formula & symmetry & system & method & remark & result & observed \\
\hline
SnGeO$_{4}$ & Cmmm & substitutional Ga on the Ge site, on 1 of 8 sublattice sites & LDA & doubtful: it includes the strain energy of another functional's geometry & substitution energy 1.25 eV & - \\
ScGeSe (100) & P4/nmm & 11.0 Å slab & HSE06 & - & computed E$_{g}$ 0.00 eV & - \\
Ca$_{3}$Li$_{4}$Si$_{2}$N$_{6}$ & C2/m & substitutional C on the N site (4-fold site), on 1 of 12 sublattice sites & PBEsol & - & computed largest energy gap near the Fermi level 1.789 eV; computed energy gap between occupied and unoccupied states 0.055 eV & - \\
Mo$_{3}$W$_{2}$ (110) & I4/mmm & 8.9 Å slab & HSE06 & - & vacuum work function 4.80 eV & - \\
Al$_{2}$SSe$_{2}$ & Imm2 & neutral native S interstitial, 45-atom cell, μ$_{i}$ = μ$_{i}$(pure element) & PBEsol & - & formation energy 0.62 eV & - \\
VOF (001) & P4$_{1}$2$_{1}$2 & 9.1 Å slab & HSE06 & - & mean NN distance 1.891 Å; distance between the top and bottom atomic planes of the slab 7.739 Å; shortest interatomic distance 1.790 Å & - \\
Sr$_{3}$BaPo$_{4}$ & Pm-3m & - & PBEsol+D3 & - & enthalpy of formation -1.59 eV/atom & - \\
RhMg$_{2}$Ca & Pnma & neutral antisite Mg on the Ca sublattice, 32-atom cell, μ$_{i}$ = μ$_{i}$(pure element) & AM05 & doubtful: it includes the strain energy of another functional's geometry & formation energy 0.46 eV & - \\
Pd$_{9}$HfMg$_{2}$ & P4/mmm & neutral Pd vacancy (site 2 of 4), supercell of 48 atoms & BEEF-vdW & - & average DOS within approximately ±0.4 eV of the Fermi level 0.739 states/eV per atom & - \\
GaRuMg$_{2}$ & P6$_{3}$/mmc & - & r2SCAN & - & atomic volume 17.5 A^3/atom & - \\
Ga$_{4}$In$_{2}$Te$_{5}$Se & Cm & - & rVV10 & - & computed lowest direct bandgap 0.310 eV & - \\
SnPt$_{2}$Y$_{2}$ (100) & P4/mbm & 3.8 Å slab & MACE-MPA-0 (machine-learned potential) & - & specific surface energy 1.24 J/m2 & - \\
Au3Ag4In2 & C2/m & (001) surface, 8.2 Å film & LDA & doubtful & average DOS within approximately ±0.2 eV of the Fermi level 0.329 states/eV per atom & - \\
Al$_{2}$BaSi$_{2}$ (101) & I4/mmm & 4.0 Å slab & PBEsol & - & mean NN distance 2.658 Å; distance between the top and bottom atomic planes of the slab 2.846 Å; shortest interatomic distance 2.508 Å & - \\
A-site-ordered spinel Cr$_{4}$GaCuS$_{8}$ & - & - & LDA & not the ground state; doubtful: the moment doesn't fit the electron count, so bands are partly filled on this k-mesh & maximum site-projected spin moment 3.178 μ_B & ordered moment = 2.47 μB (for Cr, 2 K, powder neutron diffraction) \\
(1 0 0) KH2NiPO5 surface & No. 31 & film thickness 8.3 Å & PBEsol & - & net magnetic moment μ 0.20 μB per atom & - \\
Sc$_{4}$NS (010) & C2/m & 6.7 Å slab & LDA & - & vacuum work function 3.15 eV & - \\
WTa$_{2}$Si$_{2}$ & P4/mbm & neutral Ta vacancy, 30-atom cell, μ$_{i}$ = μ$_{i}$(pure element) & MS1 & doubtful: it includes the strain energy of another functional's geometry & formation energy 1.63 eV & - \\
Ba2Pd6GeAs & R-3m & (11-20) surface, 6.7 Å film & PBEsol & - & vacuum work function 3.96 eV & - \\
SnPdS$_{4}$ & P2/m & - & HSE06+D3 & - & atomic volume 20.8 A^3/atom & - \\
BaPdGeSi2 & I4mm & arsenic atom occupying a germanium lattice site, 1 of 5 replaced & HSE06 & - & average DOS within approximately ±0.4 eV of the Fermi level 0.290 states/eV per atom & - \\
SrAsH (110) & P2$_{1}$/m & 6.3 Å slab & BEEF-vdW & - & computed E$_{g}$ 1.39 eV & - \\
CdSn4Te5 & I4/m & (100) surface, 14.8 Å film & HSE06 & doubtful & computed E$_{g}$ 0.22 eV & - \\
Al$_{3}$As$_{2}$Sb (100) & Pmn2$_{1}$ & 12.4 Å slab & r2SCAN & - & computed E$_{g}$ 1.27 eV & - \\
natrochalcite-type NaH$_{3}$Co$_{2}$Mo$_{2}$O$_{10}$ & - & substitutional Cu on the Co site, on 1 of 4 sublattice sites & HSE06 & - & computed largest energy gap near the Fermi level 3.200 eV; computed energy gap between occupied and unoccupied states 3.200 eV; total magnetization of the cell 10 μ_B; maximum site-projected spin moment 2.724 μ_B & - \\
V$_{2}$Mo$_{2}$S$_{7}$Te & P3m1 & - & r2SCAN & - & average DOS within approximately ±0.4 eV of the Fermi level 0.222 states/eV per atom; spin polarisation near the Fermi level -37.50 %; maximum site-projected spin moment 0.976 μ_B & - \\
MnV & Pm-3m & - & r2SCAN & - & average DOS within approximately ±0.4 eV of the Fermi level 0.389 states/eV per atom & - \\
Mo$_{8}$P$_{5}$ & Pm & substitutional Sb on the P site (site 3 of 5), on 1 of 10 sublattice sites & HISS & - & average DOS within approximately ±0.4 eV of the Fermi level 0.419 states/eV per atom & - \\
AlPtHf & P-62m & substitutional Pd on the Pt site (next to 3 Al and 6 Hf), on 1 of 9 sublattice sites & PBEsol & - & a-axis lattice constant 7.093 Å; unit-cell parameter c 3.546 Å; ⟨d⟩ from the doped site to its 9 NNs 2.754 Å; relative variation of the volume per atom -0.080 % & - \\
PtSrO$_{3}$ & R-3 & - & r2SCAN+D3(BJ) & - & computed E$_{g}$ 1.78 eV & - \\
Pt$_{3}$B & P222$_{1}$ & substitutional N on the B site, on 1 of 8 sublattice sites & BEEF-vdW & - & average DOS within approximately ±0.4 eV of the Fermi level 0.474 states/eV per atom & - \\
BiGa$_{2}$Ni$_{4}$ZrHf$_{3}$Sb & C2 & - & PET-OMat-S (machine-learned potential) & - & polycrystalline transverse sound velocity 2.676 km s⁻¹; θ$_{D}$ from the mean sound velocity 335.6 K & - \\